Li2O2 (space group P-62m), temperature: 300; r2SCAN meta-GGA; largest principal value of the r2SCAN BTE lattice thermal conductivity tensor at room temperature: 10.36 W/m-K; r2SCAN-BTE orientationally averaged lattice thermal conductivity at room temperature in the isotopically pure limit: 7.99 W/m-K; Γ_4ph/Γ_total of heat-carrying phonons at room temperature (r2SCAN, BTE): 12 %; phonon mean free path at 50% cumulative lattice thermal conductivity at room temperature (BTE, r2SCAN): 7.7 nm
La2PI2 (space group P-3m1); DFT (PBEsol); λ⟨ω²⟩: 66 meV²; Allen–Dynes logarithmic average frequency: 13.2 meV
SnRhRuZr (space group F-43m); r2SCAN meta-GGA; V/N: 16.9 Å³/atom
PbBiO2Br (space group P4mm); r2SCAN meta-GGA; volumetric mass density: 7.08 g/cm3; decomposition energy ΔE_d (compound minus competing phases): 81 meV per atom
RbB2F7 (space group Pc); r²SCAN+rVV10; volumetric mass density: 2.85 g/cm3; decomposition energy ΔE_d (compound minus competing phases): 4 meV per atom; E_coh per atom: 5.14 eV atom⁻¹
PbRh (space group P6_3/mmc); PBEsol with the coupling to phonons; linear specific heat coefficient: 2.33 mJ/(mol K²)
BiMg2BaSb (space group Cmcm); r2SCAN meta-GGA; V/N: 31.8 Å³/atom
ZnBiO3 (space group R3); HSE06 hybrid DFT; calculated lowest direct bandgap: 2.46 eV; volumetric mass density: 8.33 g/cm3
AsPO4 (space group P2_1); HSE06 hybrid DFT; high-frequency dielectric constant ε_∞: 3.08; lowest optical phonon frequency ω_opt(Γ): 58 cm^-1; highest zone-centre phonon wavenumber with the longitudinal-optical (LO) correction: 1267 cm^-1
Ga2Ba3O5Cl2 (space group I2_13); HSE06 hybrid DFT; calculated lowest direct bandgap: 5.18 eV
InSb2S4Cl (space group C2/m); r²SCAN+rVV10; hole effective mass in the heaviest direction: 4.56 m_0; energy separation between the highest and second-highest valence bands at the VBM k-point: 0.28 eV; minimum interband spacing to the next-higher band over near-edge electron states: 0.03 eV; smallest energy separation to the next band among states near the valence band maximum: 0.07 eV; lightest in-plane electron effective mass: 0.19 m_0; in-plane m*_e,max/m*_e,min: 6.4
CdSb2Po2Br4 (space group P3m1); HSE06+D3; V/N: 30.9 Å³/atom
Li19Nb3Ru2Te6 (space group P4mm), wavelength: 633, thickness: 10; PBEsol, for the best-conducting or the mean polarisation (remark: above a zero of ε1 at 1.54 eV that is too damped to count); lowest plasmon energy for the most conductive or the average polarisation: 12.53 eV
SnRa3S4 (space group R3m); r²SCAN+rVV10, averaged at 300 K; average hole effective mass: 0.65 m_0
Sr(N3)2 (space group I4/mcm); HSE06 hybrid DFT; calculated lowest direct bandgap: 4.21 eV
CoMoN2 (space group R3m); r2SCAN meta-GGA; V/N: 9.5 Å³/atom
KPb4S5 (space group I4/m); isotropic Eliashberg theory in r²SCAN; superconducting critical temperature T_c (isotropic Migdal–Eliashberg, r2SCAN): 5.8 K
DyPd2Bi (space group Fm-3m); r2SCAN meta-GGA; formation energy from the elements: -0.78 eV atom⁻¹
Pb2RaP2 (space group R-3m); r²SCAN with spin-orbit coupling; signed inversion gap at the r2SCAN level (positive if normal, negative if inverted): 0.07 eV
langbeinite-type Be3Mg2K2F12; r2SCAN meta-GGA; V/N: 12.6 Å³/atom [experimental value: volume 12.67 Å³/atom (diffraction)]
CaPd2Al2 (space group I4/mmm); r2SCAN meta-GGA; formation energy from the elements: -0.74 eV atom⁻¹
ThTe2I2 (space group C2/m); r²SCAN+D4; conduction-band density of states effective mass: 1.51 m_0; minimum interband spacing to the next-higher band over near-edge electron states: 0.61 eV; m*_e along the lightest axis: 0.18 m_0; heaviest principal electron mass: 3.76 m_0; interband spacing to the next-higher band at the electron band edge: 0.75 eV; DOS effective mass m_d* for holes: 4.68 m_0
AgGaSiSe4 (space group P2221); HSE06 hybrid DFT; calculated lowest direct bandgap: 2.54 eV
SmPO4 (space group P6222); r2SCAN meta-GGA; volumetric mass density: 4.53 g/cm3; decomposition energy ΔE_d (compound minus competing phases): 28 meV per atom